Simulation summary

According to DFT (r2SCAN), Cu2MgO4 (space group #12) has a largest atom-resolved magnetic moment of 1.00 Bohr magnetons, a magnetisation μ_0M of 0.00 T and an energy of the lowest non-ferromagnetic order relative to the ferromagnetic state of -10 meV per magnetic atom.
At the DFT (r2SCAN) level, K3CuC4 (space group #55) shows a calculated bandgap energy of 2.7 eV.
According to r2SCAN+rVV10, ZnTe (space group Cmcm) has a ΔE_f of -0.3 eV/atom. As measured, ZnTe (zincblende, F-43m) has a formation enthalpy of -0.6244 eV/atom (298 K).
According to DFT (r2SCAN), CrPSe3 (space group Cmc21) has a largest atom-resolved magnetic moment of 2.90 Bohr magnetons, a magnetisation μ_0M of 0.30 T and an energy of the lowest non-ferromagnetic order relative to the ferromagnetic state of 1 meV per magnetic atom. In experiments on CrPSe3 (C2/m), the ordered moment is 3.2 μB (for Cr, 25 K, neutron powder diffraction).
According to DFT (PBE), CsAsO3 (space group #57) has a ΔE_f of -1.5 eV/atom.
At the DFT (r2SCAN) level, BaOs2O6 (space group P63/mcm) shows a largest atom-resolved magnetic moment of 1.16 Bohr magnetons, a magnetisation μ_0M of 0.00 T and an energy of the lowest non-ferromagnetic order relative to the ferromagnetic state of -284 meV per magnetic atom.
At the PBE0 level, B2SO6 (space group Fdd2) shows a net magnetization of 0.0 Bohr magnetons per atom.
At the DFT (r2SCAN) level, GdNBr3 (space group #22) shows a ρ_calc of 3.28 g/cm^3, an energy relative to competing phases of 11 meV atom⁻¹ and a cohesion energy of 4.25 eV/atom.
At the DFT (r2SCAN) level, Zr2AlN (space group P63/mmc) shows a cell volume per atom of 16 A^3/atom.
According to DFT (r2SCAN), CuSe2 (space group Pnnm) has a ΔE_f of -0.1 eV/atom. Experiment gives it a formation enthalpy of -43.1 kJ/mol (at 298 K, by calorimetry).
According to HSE06 under pressure (with r2SCAN+rVV10's cells and pressures), CuGaI4 (space group #82) has a HSE06 bandgap deformation potential dE_g/dlnV of 2.81 eV and a HSE06 minimum direct gap deformation potential dE_g^dir/d ln V of 1.65 eV.
According to DFT (r2SCAN), ThRu2Si2 (space group #139) has a relative excess of the density of states just below the Fermi level over that just above of 15 % and a min(DOS just below E_F, DOS just above E_F) of 0.37 per eV per atom.